First-principles data

Q: What does optPBE-vdW give for the zirconium chromium nitride Zr2CrN [P63/mmc] (remark: not the ground state)?
A: The magnetic moment is 0.56 μB/atom.

Task: estimate the DSH result for C14H8ClNO2 [P212121].
Answer: theoretical bandgap energy 4.12 eV

Q: What does DFT-HSE06 give for the beryllium zinc selenide BeZnSe2 [Cm] (+1.6% uniaxial strain along [010])?
A: The distance from beryllium to the furthest atom in its first coordination sphere is 2.297 Å and the avg. transverse strain εT is -0.385 %.

Task: estimate the r2SCAN+D3(BJ) result for intermetallic Ba3LiMg4 [P4/mmm] (remark: doubtful: it includes the strain energy of another functional's geometry).
Answer: formation energy per atom 0.01 eV per atom

Task: estimate the DFT-r2SCAN result for NiLaBaSbO6 [Cm].
Answer: maximum atom-resolved spin moment 1.684 Bohr magnetons

Q: What does EV93 give for carbon ditelluride [Ibam] (at 6 GPa)?
A: The N(E) within ~0.4 eV of EF is 0.405 states/eV per atom.

Q: What does SCAN0 give for Mg8SSe7 [P3m1]?
A: The theoretical bandgap energy is 4.74 eV.

Task: estimate the DFT-PBEsol result for the strontium niobium nitride Sr3NbN3 [Cmcm] (remark: doubtful).
Answer: εs 19.9

Task: estimate the PET-OMAD-S (machine-learned potential) result for ReSTe [F-43m] (+3% uniaxial strain along [110]).
Answer: cell volume per atom 21.3 Å³ per atom
Experiment gives unstrained ReSTe (F-43m) a volume of 21.19 Å³/atom (diffraction).

Task: estimate the DFT-r2SCAN result for Cd5S4Se [I4/m] (+2% uniaxial strain along [001]).
Answer: cell volume per atom 21.1 Å³ per atom

Task: estimate the DFT-r2SCAN result for intermetallic AgPt7 [R-3m].
Answer: N(E) within ~0.2 eV of EF 1.505 states/eV per atom

Task: estimate the PET-MAD-S 1.6 (machine-learned potential) result for Zn3Cd3S2Se4 [Pm].
Answer: Hill-averaged shear modulus GH 21.20 GPa, Hill Young's modulus EH 56.55 GPa, Voigt-Reuss-Hill Poisson ratio ν_VRH 0.334, polycrystalline P-wave velocity 4.059 km s⁻¹, polycrystalline transverse sound velocity 2.028 km s⁻¹ and elastic-constant Debye temperature TD 233.2 K